First-principles data

Ni (space group Fm-3m) | DFT (PBE) | atomic volume 10.9 A^3/atom [measured: volume = 10.94 Å³/atom (diffraction)]
InGaSeTe (space group R3m), -1.2% biaxial strain in the (0001) plane | RPBE+D3 | atomic volume 30.2 A^3/atom
Mn₃Cu₉Tb₂P₇ (space group Pm) | DFT (PBE) | atomic volume 14.2 A^3/atom [measured: Mn3Cu9Tb2P7 (P-6): volume = 14.40 Å³/atom (173 K, diffraction)]
TiSi2O6 (space group C222), -2% biaxial strain in the (001) plane | rigid-ion Morse (force field) | atomic volume 15.3 A^3/atom
In₂AsSb (space group P4̄m2), at 4.5 GPa | DFT (PBE) | atomic volume 30.2 A^3/atom
HgCd₄Se₅ (space group P3m1) | CHGNet 0.3.0 (machine-learned potential) | atomic volume 30.1 A^3/atom
silicon carbide (SiC) (space group Cm), -0.8% axial strain in the [010] direction | DFT (PBEsol) | atomic volume 10.8 A^3/atom [measured: unstrained SiC (R3m): volume = 10.35 Å³/atom (diffraction)]
TlAlAs2 (space group P4/mmm), at 4.5 GPa | PBE+D3(BJ) | atomic volume 19.9 A^3/atom
ZrTiO4 (space group P-4m2) | r2SCAN meta-GGA | atomic volume 10.6 A^3/atom
ω-titanium | GFN1-xTB (tight binding) | atomic volume 18.3 A^3/atom [measured: Ti (P63/mmc): volume = 17.66 Å³/atom (diffraction)]
IrCu3Al8 (space group C222), +1% biaxial strain in the (001) plane | r2SCAN meta-GGA | atomic volume 14.9 A^3/atom
cadmium indium selenide (CdIn₂Se₄) (space group I4̄2m), at 3 GPa | RPBE | atomic volume 28.6 A^3/atom
BeSc2P2S (space group P-6m2), at 6 GPa | SCAN | atomic volume 19.7 A^3/atom
LaScO3 (space group C2/m), -1% biaxial strain in the (100) plane | DFT (PBEsol) | atomic volume 15.8 A^3/atom [measured: unstrained LaScO3 (Pnma): volume = 13.31 Å³/atom (diffraction)]
Al2NP (space group P3m1) | optB88-vdW | atomic volume 15.3 A^3/atom
scandium nitride (ScN) (space group Fm3̄m) | DFT (PBEsol) | atomic volume 11.2 A^3/atom [measured: volume = 11.46 Å³/atom (diffraction)]
NaBiS2 (space group R-3m) | PBE+D3(BJ) | atomic volume 23.6 A^3/atom
GaFeMnAs (space group P2₁) | DFT (PBEsol) | atomic volume 12.6 A^3/atom
PtPd2 (space group Immm) | DFT-LDA | atomic volume 14.4 A^3/atom
In₄S₃Te₃ (space group C2/m) | optB88-vdW | atomic volume 28.9 A^3/atom
CdZnSeTe (space group Pmm2), -1% axial strain in the [010] direction | DFT (PBEsol) | atomic volume 27.7 A^3/atom
LiGaSe2 (space group Ibam) | MACE-MPA-0 (machine-learned potential) | atomic volume 25.7 A^3/atom [measured: LiGaSe2 (Pna21): volume = 22.98 Å³/atom (diffraction)]
Pd₂CoSi₆ (space group Immm) | DFT (PBEsol) | atomic volume 14.5 A^3/atom
Pb2FeTaO6 (space group P4/mmm) | DFT (PBEsol) (remark: not the ground state) | atomic volume 12.5 A^3/atom
Ga2NP (space group P3m1), -1.2% uniaxial strain along [0001] | r2SCAN meta-GGA | atomic volume 15.5 A^3/atom
HgCd₂MgSe₄ (space group Cm) | DFT (PBEsol) | atomic volume 27.9 A^3/atom
Cu₂ZnCa₃O₆ (space group P2/m) | DFT-LDA | atomic volume 11.3 A^3/atom
FeAuOTe (space group Cmme), -0.75% equibiaxial strain in (001) | DFT (PBE) | atomic volume 19.1 A^3/atom
CoFeN2 (space group P-4m2), +0.8% biaxial strain in the (001) plane | DFT (PBEsol) | atomic volume 9.2 A^3/atom
LaAlO3 (space group Imma), +1.2% biaxial strain in the (001) plane | DFT (PBE) | atomic volume 11.4 A^3/atom [measured: unstrained LaAlO3 (Pm-3m): volume = 11.11 Å³/atom (diffraction)]
Li7Mg (space group P-6m2), +2.4% biaxial strain in the (0001) plane | DFT-LDA (remark: doubtful: the k-mesh, or the interpolation on it, may be too coarse) | atomic volume 19.5 A^3/atom
Sn₄Ge₂HfSiO₁₆ (space group Fmmm) | PET-OMat-S+D3(BJ) (machine-learned potential) | atomic volume 11.1 A^3/atom